Computed values

Zn<sub>3</sub>S<sub>2</sub>Se (#156), +3.6% isotropic strain within the (0001) plane
functional: HSE06@PBE
calculated minimum vertical band gap: 2.457 eV

MgSc2NbO6 (R32)
functional: GGA-PBEsol
formation energy from the elements: -2.9 eV per atom

GaN (#194)
functional: GGA-PBE
lowest zone-centre optic mode frequency (negative when imaginary): -42.92 cm-1
relative permittivity ε<sub>r</sub> (electronic contribution, averaged over directions): 9.340
observed: GaN (hexagonal, P63mc): electronic permittivity 5.35 (298 K)

BiSn<sub>3</sub>Ni<sub>3</sub> (#8)
functional: vdW-DF2
V/N: 22 Å3/atom

CrWCo<sub>2</sub>O<sub>8</sub> (#3)
functional: GGA-PBE
D<sub>calc</sub>: 6.926 g cm⁻³
nearest-neighbor distance averaged over all atoms: 1.882 Å
unit-cell parameter a: 4.369 Å
b: 5.418 Å
unit cell dimension c: 4.880 Å
conventional unit cell angle β: 90.98 degrees

monoclinic WP<sub>2</sub>, +2.4% uniaxial deformation along [001]
functional: AM05
mean density of states in a window of roughly ±0.2 eV centred on E<sub>F</sub>: 0.256 states/eV per atom

RuO<sub>2</sub> (#136), +1% uniaxial deformation along [001]
functional: GFN1-xTB (tight binding)
E(ε) − E(0): 0.694 meV/atom
σ<sub>uniaxial</sub> (tensile > 0): 2.546 GPa

TaSbO5 (Pm), +3.6% uniaxial strain along [010]
functional: GGA-PBE
unit-cell parameter a: 3.885 Å
b: 4.002 Å
unit cell dimension c: 6.851 Å
D<sub>calc</sub>: 6.222 g cm⁻³
nearest-neighbor distance averaged over all atoms: 1.964 Å
shortest center-to-vertex distance in the Sb coordination polyhedron: 1.959 Å

RbC<sub>8</sub> (#191)
functional: r2SCAN+D3(BJ)
mean density of states in a window of roughly ±0.2 eV centred on E<sub>F</sub>: 0.231 states/eV per atom

NiFe<sub>2</sub> (#164), +1.5% isotropic strain within the (10-10) plane
functional: revPBE
total magnetic moment per atom: 1.9 μB/atom

TiPbO<sub>2</sub>S (#38)
functional: revTPSS
calculated energy band gap: 0.8 eV

ScYAl2N4 (P2/m)
functional: GGA-PBEsol
remark: doubtful
relative permittivity ε<sub>r</sub> (electronic contribution, averaged over directions): 8.260

Ta<sub>2</sub>LiO<sub>5</sub> (#63)
functional: AM05
formation energy from the elements: -2.5 eV per atom

ZrSe2, sheet
functional: GGA-PBE
average in-plane Young's modulus of the sheet: 65.02 N/m

SnSi5Ge6 (P-4m2)
functional: GGA-PBEsol
V/N: 23 Å3/atom

ZnMg<sub>2</sub>Cl<sub>6</sub> (#12)
functional: PBE+D3(BJ)
remark: without LO-TO splitting
highest-frequency Γ mode without LO–TO splitting: 363 cm-1

GeSi3O8 (P2/m), -3.6% uniaxial strain along [100]
functional: rev-vdW-DF2
V/N: 8 Å3/atom

WTiO<sub>5</sub> (#6)
functional: PET-MAD-S 1.6 (machine-learned potential)
lowest zone-centre optic mode frequency (negative when imaginary): -287.4 cm-1

anatase (TiO<sub>2</sub>), +4.5% shear, axes [100] and [001]
functional: GGA-PBEsol
lowest zone-centre optic mode frequency (negative when imaginary): 139.7 cm-1
relative permittivity ε<sub>r</sub> (electronic contribution, averaged over directions): 6.719
long-wavelength refractive index n<sub>∞</sub> averaged over polarisation directions: 2.592
observed: unstrained TiO2 (anatase, I41/amd): electronic permittivity 6.25 (single crystal, from square of refractive index), refractive index 2.6 (at 589 nm, natural mineral)

hexagonal MgCsCl<sub>3</sub>, -3% isotropic strain within the (0001) plane
functional: GGA-PBE
E(ε) − E(0): 7.313 meV/atom
half-trace of the in-plane stress tensor (compression negative): -1.151 GPa

MnCd2Al (Fm-3m)
functional: GGA-PBEsol
remark: doubtful
V/N: 17 Å3/atom

AgK<sub>2</sub>F<sub>4</sub> (#139), -1.5% isotropic strain within the (110) plane
functional: PET-MAD-S 1.6 (machine-learned potential)
V/N: 17 Å3/atom
observed: unstrained AgK2F4 (Cmce): volume 17.95 Å³/atom (200 K, diffraction)

AlCo (#187)
functional: r2SCAN meta-GGA
V/N: 12 Å3/atom

ZnSiN2 (P3m1)
functional: GGA-PBEsol
lowest zone-centre optic mode frequency (negative when imaginary): 162.1 cm-1